GGA-PBE predicts that delta′-niobium(III) nitride has a length of lattice vector a of 2.982 Å, a length of lattice vector c of 5.566 Å, a ρ_calc of 8.286 g/cm³ and a mean NN distance of 2.214 Å. Experiment gives it a = 2.968, c = 5.548 Å (hexagonal). Experiment gives NbN (NaCl type, Fm-3m) a density of 8.4 g/cm³.
GGA-PBE predicts that In3GaN4 (Amm2) (at 6 GPa) has a length of lattice vector a of 3.429 Å, a cell length b of 6.879 Å, a length of lattice vector c of 9.745 Å, a ρ_calc of 6.795 g/cm³, a mean NN distance of 2.047 Å and an average nearest-neighbor distance at the 4-coordinate N site of 2.107 Å.
HSE predicts that GeSi2O6 (C222) (-2.25% biaxial strain in the (001) plane, other dimensions held) has a theoretical Eg of 6.72 eV.
GGA-PBEsol predicts that CuZr (Pm-3m) has a formation energy of -0.12 eV/atom.
PBE+D4 predicts that Na2CuF4 (P2_1/c) has a theoretical Eg of 2.21 eV.
GGA-PBEsol predicts that NbP (niobium monophosphide) (I4_1md) (under uniaxial strain of -1.5% in the [001] direction) (remark: without LO-TO splitting) has an ω_max(Γ) of 397 cm-1. Measurements on unstrained NbP (non-centrosymmetric body-centred tetragonal (NbAs type), I41md) find a highest zone-centre phonon of 389.2 cm⁻¹ (single crystal, 300 K, polarized micro-Raman).
GGA-PBE gives ordered PbS0.5Se0.5 (C2/m) a volume per atom of 28.4 A^3/atom.
AM05 predicts that YScTa2O8 (P2) (-0.8% biaxial strain in the (001) plane) has a hole effective mass (harmonic mean over directions) of 2.485 m_e, an E_strain of 1.169 meV atom⁻¹ and a direction-averaged in-plane stress σip (positive for tension) of -1.974 GPa.